| crystal | symmetry | system | functional | remark | result | experimental value |
|---|---|---|---|---|---|---|
| Mg6SeTe5 | P3m1 | - | DFT (PBEsol) | - | effective mass of electrons 0.21 m_e | - |
| Ba3SrTa2O9 | P63/mmc | -2.4% biaxial strain in the (10-10) plane, other dimensions held | DFT (r2SCAN) | - | theoretical E_g^dir 4.381 eV | - |
| B2 RuTa | Pm-3m | - | DFT (r2SCAN) | doubtful: the cell is unstable against strain in DFT | elastic stiffness constant C11 117.1 GPa; elastic stiffness constant C12 346.2 GPa; elastic stiffness constant C44 87.31 GPa | - |
| CaCl2-type VO2 | Pnnm | - | PW91 | - | magnetization M 0.3 μB/atom | - |
| α-BeO | - | +1.6% [0001] uniaxial strain | DFT (PBE) | - | average high-frequency dielectric constant 3.101 | unstrained BeO (wurtzite, P63mc): electronic permittivity 2.95 |
| cadmium iron oxide (Cd2FeO6) | - | 2D form | DFT (PBEsol) | doubtful: the run may have ended in a false, metastable or unconverged electronic or spin state | electronic density of states near the Fermi level (within about 0.2 eV) 1.121 states/eV per atom; spin polarisation of the electronic states near the Fermi level 6.23 %; maximum local spin moment 2.279 Bohr magnetons | - |
| PtS | P42/mmc | +2% biaxial strain in the (001) plane | HSE06@PBE | - | theoretical energy band gap 1.7 eV | unstrained PtS (P42/mmc): optical gap 1.4 eV (at an unstated temperature, by diffuse reflectance) |
| yttrium nickel phosphide (YNi2P2) | I4/mmm | - | PET-OMat-S (machine-learned potential) | - | V/N 14 Å³/atom | - |
| MgGeTi2O6 | R3 | (11-20)-plane biaxial strain: +1.5% | DFT (PBEsol) | - | E_strain 2.575 meV/atom; mean in-plane stress σ_∥ (positive = tensile) 2.718 GPa | - |
| Ga4Al3P3As4 | R3m | - | DFT (r2SCAN) | - | theoretical energy band gap 1.4 eV | - |
| Si6C5Ge | P3m1 | external pressure of 3 GPa | rev-vdW-DF2 | - | theoretical energy band gap 0.0 eV | - |
| ordered Cd0.5Zn0.5O | R3m | external pressure of 6 GPa | PET-OMat-S (machine-learned potential) | without LO-TO splitting | top zone-centre optical mode 557 cm-1 | - |
| AgCuPdSn intermetallic | R3m | external pressure of 12 GPa | r2SCAN+SOC | - | theoretical energy band gap 0.0 eV | - |
| Ag3Cd intermetallic | Pnnm | (100)-plane biaxial strain: +0.5% | DFT (PBEsol) | - | a 4.956 Å; cell length b 9.513 Å; cell parameter along the c axis 2.957 Å; ρ 10.39 g cm⁻³; avg. NN distance r_NN 2.886 Å; shortest Ag nearest-neighbour distance 2.886 Å | - |
| CsLiS | P63/mmc | - | GW (G₀W₀@PBE) | - | theoretical E_g^dir 3.961 eV | - |
| GaBN2 | Aem2 | - | r2SCAN+rVV10 | - | ρ 4.232 g cm⁻³; avg. NN distance r_NN 1.552 Å; a 5.811 Å; cell length b 6.116 Å; cell parameter along the c axis 4.792 Å; ⟨d⟩ from the Ga site to its 3 NNs 1.838 Å | - |
| BP | P-6m2 | - | BLYP | - | electronic density of states near the Fermi level (within about 0.2 eV) 0.319 states/eV per atom; average band velocity magnitude at E_F 13.87 10⁵ m/s | - |
| Ga2AlN3 | Cm | +1.5% biaxial strain in the (001) plane | DFT (PBE) | - | V/N 12 Å³/atom | - |
| lead oxide (PbO) | - | 2D form, uniaxial Δa/a_0 = +1%, with a the shortest lattice vector | PBE+D3(BJ) | - | ionization potential 4.8 eV | - |
| indium chromium oxide (In2CrO6) | P-31m | +1.5% [0001] uniaxial strain | DFT (PBEsol) | - | strain averaged over the two transverse directions -0.428 % | - |
| TiSnF8 | - | sheet, +1% biaxial strain in its plane | DFT (PBE) | - | avg. NN distance r_NN 1.894 Å; thickness between the outermost atoms 3.792 Å; shortest F nearest-neighbour distance 1.780 Å; longest F bond length in the first coordination shell 2.109 Å | - |
| SnSiGe2O8 | P-1 | +1% biaxial strain in the (001) plane | DFT (PBEsol) | - | directional harmonic mean hole mass ⟨1/m_h*⟩⁻¹ 1.503 m_e; E_strain 2.256 meV/atom; mean in-plane stress σ_∥ (positive = tensile) 3.488 GPa | - |
| YGaAl2N4 | C2/m | +0.5% uniaxial strain along [100] | DFT (r2SCAN) | - | effective mass of electrons 0.48 m_e | - |
| Ir2Ni6GeSi7 | Pm | -1% biaxial strain in the (001) plane | DFT (r2SCAN) | - | longest Ir bond length in the first coordination shell 2.907 Å; strain along the (001) plane normal 1.042 % | - |
| Pb3S2Se | I4/mmm | (001)-plane biaxial strain: -0.5% | PET-OMat-S (machine-learned potential) | - | V/N 28 Å³/atom | - |
| lead aluminum bismuth oxide (Pb2AlBiO6) | Fm-3m | - | DFT (r2SCAN) | - | effective mass of electrons 0.24 m_e | - |
| ordered Sc0.5Ga0.5N | P3m1 | (11-20)-plane biaxial strain: +1% | DFT (PBE) | doubtful | directional harmonic mean hole mass ⟨1/m_h*⟩⁻¹ 2.608 m_e | - |
| lead zinc sulfide (PbZnS2) | R-3m | - | PET-OMat-S (machine-learned potential) | - | G_Hill 10.02 GPa; Young's modulus (Voigt–Reuss–Hill average) 28.54 GPa; elastic stiffness constant C11 76.59 GPa; elastic stiffness constant C12 60.02 GPa; elastic stiffness constant C13 46.59 GPa; elastic stiffness constant C33 110.0 GPa | - |
| barium iron sulfide (BaFe2S3) | Cmcm | - | revPBE | doubtful | electronic density of states near the Fermi level (within about 0.4 eV) 0.668 states/eV per atom | - |
| TiNb3Al2C2 | P3m1 | +2.4% biaxial strain in the (0001) plane | DFT (PBEsol) | doubtful | E_strain 15.51 meV/atom | - |
| ordered W0.5Mo0.5N | P3m1 | (0001)-plane biaxial strain: +2% | DFT (PBE) | - | strain along the (0001) plane normal -1.267 % | - |
| Pt2NiCu9 intermetallic | P4/mmm | (110)-plane biaxial strain: -2% | PW91 | - | E_strain 7.733 meV/atom; mean in-plane stress σ_∥ (positive = tensile) -5.478 GPa | - |